Simulation summary

Calculations on half-Heusler HfIrBi with PET-OMat-S (machine-learned potential) (remark: without LO-TO splitting) yield a highest-frequency Γ mode without LO–TO splitting of 150 1/cm. With MACE-MPA-0 (machine-learned potential), we obtain for Hf3Fe2Ni (P4/mmm, no. 123) (uniaxial [100] strain of +1%) an atomic volume of 15.7 Å³ per atom. Calculations on ScTeSe (P1, no. 1) with HSE03 yield a density of states within about 0.4 eV of the Fermi energy of 0.293 states/eV per atom and an enthalpy of mixing ΔH_mix from the Immm end members ScTe2 and ScSe2 of 29.96 meV/atom. Calculations on CdZnSe2 (P-4m2) (-1% biaxial strain in the (001) plane) with DFT-r2SCAN yield an atomic volume of 25.5 Å³ per atom. Calculations on Sn4Ge7Pb (P3m1, no. 156) with PET-OMat-S (machine-learned potential) yield a bulk modulus B_0 of 43 GPa. Calculations on Hf3Nb3Au2 (R32, no. 155) with PET-OMAD-S (machine-learned potential) yield an atomic volume of 18.5 Å³ per atom. Calculations on HPbSeCl (C2/m, no. 12) (+3% isotropic strain within the (001) plane) with r²SCAN+rVV10 yield a maximum first-shell bond length around lead of 2.923 Å and an ε_zz (z normal to the (001) plane) of -4.344 %. Calculations on Ca2MgS3 (P-3m1, no. 164) with DFT-PBEsol yield a bulk modulus B_0 of 67 GPa. Measurements on CdP2 (P43212) find a highest zone-centre phonon of 465.7 cm⁻¹ (single crystal, infrared reflectance). With PET-OMat-S (machine-learned potential), we obtain for CdP2 (Pna21) (remark: without LO-TO splitting) a highest-frequency Γ mode without LO–TO splitting of 449 1/cm. Calculations on Sc8Zr2ZnIn (I4/mmm, no. 139) with MS-PBEl yield a density of states within about 0.4 eV of the Fermi energy of 1.255 states/eV per atom. With MGGAC, we obtain for CaCoS2O8 (C2/m, no. 12) a theoretical energy band gap of 2.31 eV. Calculations on Sr2PtAl (R3m, no. 160) (uniaxial [11-20] strain of -2%) with HISS yield a theoretical energy band gap of 0.00 eV. Calculations on AgAuInAlS2Se2 (C2, no. 5) with DFT-PBEsol (remark: doubtful: the cell and its end members may not have kept one structure) yield an enthalpy of mixing ΔH_mix from the C2 end members Au2InAlS2Se2 and Ag2InAlS2Se2 of 4.103 meV/atom. Calculations on Cs2Rb2NaAg3S4 (Fmm2) with r²SCAN+D3(BJ)-ATM yield a directionally averaged hole effective mass (harmonic mean) of 1.020 m_0. In the lab, Ga2S3 (Cc) shows a band gap of 3.2 eV. Calculations on alpha′-Ga2S3 (Cc, no. 9) with DFT-HSE06 yield a theoretical energy band gap of 2.95 eV. With MACE-MPA-0+D3(BJ) (machine-learned potential), we obtain for CoAsO4 (C2/m, no. 12) (remark: without LO-TO splitting) a highest-frequency Γ mode without LO–TO splitting of 604 1/cm. With DFT-HSE06, we obtain for YScHf2Ag2 (P-1, no. 2) a density of states within about 0.4 eV of the Fermi energy of 0.616 states/eV per atom and an enthalpy of mixing ΔH_mix from the Cmcm end members ScHfAg and YHfAg of 10.17 meV/atom. Calculations on W2Nb2Si3Ge (Pm, no. 6) with PET-OMAD-S (machine-learned potential) (remark: without LO-TO splitting) yield a highest-frequency Γ mode without LO–TO splitting of 427 1/cm. With HISS, we obtain for RbICl2 (R-3m, no. 166) a theoretical energy band gap of 3.73 eV. With DFT-HSE06, we obtain for Li2B2ZrO6 (R-3m, no. 166) a theoretical min. direct gap of 4.792 eV. Calculations on HfFe4Pd (F-43m, no. 216) with MACE-MPA-0 (machine-learned potential) yield an atomic volume of 13.7 Å³ per atom. Calculations on KAgTiF6 (P312, no. 149) with SevenNet-0+D3(BJ) (machine-learned potential) yield a formation energy from the elements of -2.76 eV/atom. Calculations on Ba2OsInO6 (Fm-3m, no. 225) with DFT-HSE06 (remark: not the ground state) yield a theoretical energy band gap of 2.26 eV. With MACE-MPA-0 (machine-learned potential), we obtain for LuZnAsO (R-3m, no. 166) a C44 of 47.09 GPa, a Poisson's ratio (Hill) of 0.320, a speed of sound (longitudinal, polycrystalline) of 4.411 km/s, a polycrystalline shear wave velocity of 2.268 km/s and a θ_D from the mean sound velocity of 293.7 K. Calculations on Zr3Nb2TiN6 (P3m1) with r²SCAN+SOC yield a formation energy from the elements of -1.64 eV/atom. Calculations on Ti2As2TeSe (Imm2, no. 44) with DFT (LDA) (remark: doubtful: it includes the strain energy of another functional's geometry) yield an enthalpy of mixing ΔH_mix from the Immm end members TiAsTe and TiAsSe of 19.76 meV/atom. With DFT-r2SCAN, we obtain for CaGa2Te4 (P-42m, no. 111) a formation energy from the elements of -0.70 eV/atom. With HISS+SOC, we obtain for CsNaOsO4 (I-4, no. 82) a bulk modulus B_0 of 16 GPa. With PBEsol+DMFT, we obtain for ZrWCoSi2 (I-4m2) (-1.5% biaxial strain in the (110) plane) a largest screened d-shell local moment in the paramagnetic phase of 0.557 μ_B, a largest instantaneous d-shell magnetic moment of 1.501 μ_B and a quasiparticle mass renormalization of 1.470. Calculations on Ga5P4Sb (I-4m2) (on the lattice of In5P4Sb) with HISS yield a theoretical min. direct gap of 0.275 eV. Calculations on YCuAl (P-62m) with OFR2 yield a density of states within about 0.2 eV of the Fermi energy of 0.497 states/eV per atom. Calculations on K3Cu3P2 (R-3m, no. 166) with DFT-HSE06 yield a lowest q = 0 optical phonon frequency ν_opt (minus sign if imaginary) of 76.39 1/cm.